Computed values

[SevenNet-l3i5 (machine-learned potential)] NdCoNi₂B₄ (space group Pm, #6): compression modulus = 169 GPa
[PET-OMat-S (machine-learned potential)] Ca2TiCrO6 (space group P4/mmm): compression modulus = 173 GPa
[PET-MAD-S 1.6+D3(BJ) (machine-learned potential)] Janus SnSSe: compression modulus = 38 GPa
[DFT (LDA)] InBNSb (space group R3m, #160): compression modulus = 101 GPa
[PET-OMAD-S (machine-learned potential)] TiRuCN (space group R3m): compression modulus = 259 GPa
[rev-vdW-DF2] body-centered cubic thallium: compression modulus = 30 GPa; vs experiment: Tl (P63/mmc): bulk modulus 36.6 GPa (piston-cylinder compression)
[PET-OMAD-S+D3(BJ) (machine-learned potential)] CsLiS (space group P6₃/mmc, #194): compression modulus = 28 GPa
[DFT-PBE] CdZn₃S₃Se (space group Cm, #8): compression modulus = 61 GPa
[PET-MAD-S 1.6 (machine-learned potential)] In₃PAsSb (space group P3m1, #156): compression modulus = 53 GPa
[vdW-DF2] rock-salt InN (space group Fm-3m), on the lattice of ScN: compression modulus = 255 GPa; vs experiment: unstrained InN (Fm-3m): bulk modulus 170 GPa
[PET-OMat-S (machine-learned potential)] Mo₄AlC₃ (space group P6₃/mmc, #194): compression modulus = 213 GPa
[PET-OMat-S (machine-learned potential)] V₄ZrN₅ (space group R-3m, #166): compression modulus = 266 GPa
[PET-OMat-S (machine-learned potential)] Nb₅Mn₅Si₆ (space group P31m, #157): compression modulus = 158 GPa
[DFT (LDA)] ZrSnSe₄ (space group P2/m, #10): compression modulus = 38 GPa
[PET-OMat-S (machine-learned potential)] HfTiN₂ (space group P4/mmm, #123): compression modulus = 261 GPa
[MACE-MPA-0 (machine-learned potential)] B₂NP (space group P-4m2, #115) (remark: doubtful: it relaxed to a cell whose proportions differ from the given one's by over 8%): compression modulus = 168 GPa